WSSe (space group P3m1) by LDA (VWN) -> theoretical band-gap energy 0.42 eV [experiment: WSSe (P3m1): optical gap = 1.9 eV (film, 1 layer, 0 K, photoluminescence)]
cubic AlNbO<sub>6</sub>Sr<sub>2</sub> (space group Fm-3m), biaxially strained by +1.5% in the (111) plane by HSE -> theoretical band-gap energy 4.47 eV
trigonal Mn<sub>2</sub>NiO<sub>8</sub> (space group P-3), all spins aligned parallel by r²SCAN+rVV10 -> mean atomic volume 12.7 Å3/atom
tetragonal Ba<sub>4</sub>CuO<sub>5</sub> (space group I4/m) by GGA-PBEsol -> largest local magnetic moment (spin contribution) 0.534 Bohr magnetons